Y3Cu4Ge4 [No. 71] (-1.5% strain applied along the [001] axis) was studied in DFT (PBEsol), where its calculated band gap equals 0.00 eV.

Within hybrid DFT (HSE06), Y6AsP4Bi [C2/m] is found to have a calculated band gap of 0.00 eV.

Within SOGGA, ZrCr6Ge6 [No. 191] is found to have a calculated band gap of 0.00 eV.

GaIn5As3Sb3 [No. 25] (+1.2% strain applied along the [100] axis) was studied in DFT (r2SCAN), where its calculated band gap equals 0.00 eV.

Ni2CuAl3 [P3m1] was studied in DFT (r2SCAN), where its calculated band gap equals 0.00 eV.

Within DFT (r2SCAN), cubic lead(II) zirconate is found to have a calculated band gap of 2.84 eV.

Mg2CdZn2Se5 [I-4m2] (+3.6% uniaxial strain along [100], other dimensions held) was studied in r²SCANh, where its calculated band gap equals 2.44 eV.

CdZn3O4 [No. 166] was studied in DFT (r2SCAN), where its calculated band gap equals 0.87 eV. Experiment gives CdZn3O4 (alloy, P63mc) a band gap of 2.46 eV (film, near-band-edge luminescence).

Zn4S2SeTe [No. 156] was studied in HSE06+D3(BJ), where its calculated band gap equals 1.28 eV.

MnPd2Sn [Fm-3m] was studied in optB86b-vdW+SOC, where its calculated band gap equals 0.00 eV.

CsRbAgBi [P21/m] was studied in WC, where its calculated band gap equals 0.72 eV.

Within hybrid DFT (HSE06), CaPd3Si2 [No. 191] is found to have a calculated band gap of 0.00 eV.